DFT results

crystal; space group; case; experiment; method; remark; result
ZrSn2S5Se; P3m1; -; -; LDA; -; conduction-band effective mass 0.57 m0
ScAlN2; P-3m1; -; -; r²SCAN; -; K0 237 GPa
Fe2Pt; Cmmm; -; -; GGA-PBEsol; -; "density 13.30 g/cm^3; average nearest-neighbor distance 2.599 angstrom; a-axis lattice constant 3.671 angstrom; cell parameter along the b axis 11.26 angstrom; unit cell dimension c 3.705 angstrom; Pt-site bond length averaged over the 8 nearest neighbours 2.603 angstrom"
K4GaBr5; I4; +2% (001) biaxial strain; -; GGA-PBEsol; -; "lowest Γ-point phonon frequency excluding acoustic modes (imaginary reported as negative) 37.18 cm⁻¹; average high-frequency dielectric constant 3.066; long-wavelength refractive index n∞ averaged over polarisation directions 1.751; birefringence (ne − no) 0.036"
FePdCu2; P4mm; +2% [100] uniaxial strain; -; GGA-PBEsol; without LO-TO splitting; highest phonon wavenumber at q = 0 (without LO–TO splitting) 264 cm⁻¹
Ba2NaO3; Immm; -; -; r²SCAN; -; lowest Γ-point phonon frequency excluding acoustic modes (imaginary reported as negative) 56.18 cm⁻¹
Fe3MnB2; Fmm2; -; -; HSE; -; magnetization M 1.86 μ_B/atom
CaMg3Zn; I4mm; -; -; SevenNet-0 (machine-learned potential); doubtful: the cell is unstable against strain in DFT; K0 35 GPa
Na3SeO4F; P-43m; -; -; SevenNet-0 (machine-learned potential); -; formation energy per atom -1.65 eV atom⁻¹
BeZnTe2; Pmc21; -; -; PBE0; -; calculated band gap 3.16 eV
ordered Sn0.25Si0.75; P-6m2; -; -; r²SCAN; doubtful; "lattice thermal conductivity at 300 K, averaged over x, y and z 47.00 W/m-K; lattice contribution to the c-axis thermal conductivity at 300 K 25.86 W/m-K; isotropic average of the lattice thermal conductivity tensor at 300 K in the absence of isotopic disorder 52.67 W/m-K"
LiIrSe2; R-3m; +1.5% (11-20) biaxial strain; -; r²SCAN; -; lowest Γ-point phonon frequency excluding acoustic modes (imaginary reported as negative) 12.81 cm⁻¹
B11 TiAg; -; shear strain of +3.6% between the [100] and [001] directions; -; HISS; -; lowest Γ-point phonon frequency excluding acoustic modes (imaginary reported as negative) 85.77 cm⁻¹
ordered Mg0.5Hg0.25Zn0.25S; P3m1; -; -; GGA-PBEsol; -; lowest Γ-point phonon frequency excluding acoustic modes (imaginary reported as negative) 29.16 cm⁻¹
MgSbO3; R-3; on the lattice of MgBiO3; -; GGA-PBEsol; doubtful: two programs disagree under PBEsol; static dielectric constant κ 70.9
LaTlO3; P63/mmc; -; -; GGA-PBEsol; -; K0 125 GPa
Sc2ZnGeN4; I-4; -; -; PET-OMAD-S (machine-learned potential); -; mean atomic volume 12.7 Å³/atom
AgAu3TeSe; Cm; -; -; r2SCAN+D3(BJ); -; "density 9.881 g/cm^3; average nearest-neighbor distance 2.563 angstrom; a-axis lattice constant 8.333 angstrom; cell parameter along the b axis 7.910 angstrom; unit cell dimension c 4.640 angstrom; interaxial angle β in the conventional cell 95.83 deg"
wurtzite BeTe; -; -; -; GFN1-xTB (tight binding); -; lowest Γ-point phonon frequency excluding acoustic modes (imaginary reported as negative) 87.79 cm⁻¹
HfSiO4; I41/amd; -; highest zone-centre phonon = 1022 cm⁻¹ (powder, Raman spectroscopy); PET-OMAD-S (machine-learned potential); without LO-TO splitting; highest phonon wavenumber at q = 0 (without LO–TO splitting) 1001 cm⁻¹
Ti3Pt; Pm-3n; -; volume = 15.91 Å³/atom (diffraction); LDA; -; mean atomic volume 15.0 Å³/atom
W2MoS5Te; Cm; -; -; MS1; -; directional harmonic mean hole mass ⟨1/mh*⟩⁻¹ 0.869 m0
ordered MoGe0.5Si1.5; Cm; -; -; r²SCAN; -; "density of states N(E) averaged over approximately EF ± 0.2 eV 0.075 states/eV per atom; free-carrier plasma energy averaged over all directions 2.250 eV; ⟨ρλ⟩ (orientational average) 59.74 10⁻¹⁶ Ω m²"
Hf3Ge3N8; R-3m; under biaxial strain of +3% in the (11-20) plane, other dimensions fixed; -; GGA-PBEsol; -; calculated band gap 1.21 eV